Q: What does LDA give for 2H-NbS2 (under biaxial strain of +2.4% in the (0001) plane, other dimensions fixed)?
A: The calculated band gap is 0.00 eV.
In the lab, unstrained NbS2 (P63/mmc) shows a band gap of 0 eV (a metal, no gap).